Calculated properties

[rigid-ion Morse (force field)] BaSrTi2O6 in P4mm, -1.5% biaxial strain in the (001) plane (remark: doubtful): energy relative to the unstrained cell = 4.169 meV/atom, mean in-plane stress, positive in tension = -3.705 GPa
[PBE0@PBE] Ge2SiN4 in R3m, -1.5% biaxial strain in the (0001) plane: calculated smallest direct gap = 3.792 eV
[PBEsol] GaAlN2 in P3m1: hole mass (harmonic mean over directions) = 0.675 m_e
[PET-OMAD-S (machine-learned potential)] LuRuB in P6̄2m, no. 189, -2% biaxial strain in the (0001) plane: energy relative to the unstrained cell = 8.680 meV/atom, mean in-plane stress, positive in tension = -5.145 GPa
[r²SCAN+rVV10] SnGe₃S₄ in C2/m, no. 12, -2% biaxial strain in the (001) plane: calculated band gap = 0.00 eV; vs measured: Ge0.75Sn0.25S (Pnma): band gap = 1.4 eV (nanostructure, diffuse reflectance)
[PBEsol] AlScO₃ in Pm3̄m, no. 221: electron effective mass = 0.61 electron masses
[PBEsol] half-Heusler ZrPtSn: calculated smallest direct gap = 1.617 eV
[LDA+U] LaS₂ in P4/nmm, no. 129: density of states within about 0.2 eV of the Fermi level = 0.170 states/eV per atom